When bcc tin is calculated with CHGNet 0.3.0 (machine-learned potential), the volume is 27.8 Å³ per atom. Experimentally, Sn (I41/amd) has a volume of 27.06 Å³/atom (298 K, diffraction).